Experimentally, Li4Sr3Ge2N6 (C2/m) has a volume of 12.94 Å³/atom (diffraction). With r2SCAN, we obtain for Li4Sr3Ge2N6 (C2/m) a volume per atom of 12.9 A^3/atom.
With r2SCAN, we obtain for Y4Rh3In (P4/mmm) a volume per atom of 21.6 A^3/atom.
Calculations on MgCd2F6 (P42/mnm) with r2SCAN yield a volume per atom of 13.7 A^3/atom.
Calculations on Ca6Br5Cl7 (Amm2) with r2SCAN+rVV10 yield a volume per atom of 30.0 A^3/atom.
With r2SCAN+rVV10, we obtain for RbAgCu2I4 (I222) a volume per atom of 34.9 A^3/atom.
With r2SCAN+rVV10, we obtain for Tl3NdTm2Se6 (C2/m) a volume per atom of 28.6 A^3/atom.
Calculations on Mn4Zn2CN (P-3m1) with r2SCAN yield a volume per atom of 11.6 A^3/atom.
Calculations on Ba3AlN3 (P6_3/m) with r2SCAN yield a volume per atom of 23.2 A^3/atom.
With r2SCAN, we obtain for Sc3FeGe3 (C2/m) a volume per atom of 17.9 A^3/atom.
Calculations on AgIn4 (I4/m) with r2SCAN yield a volume per atom of 23.8 A^3/atom.
With r2SCAN, we obtain for CaPd3As (Imma) a volume per atom of 18.6 A^3/atom.
With r2SCAN, we obtain for Na2Zn3F8 (C2/m) a volume per atom of 12.9 A^3/atom.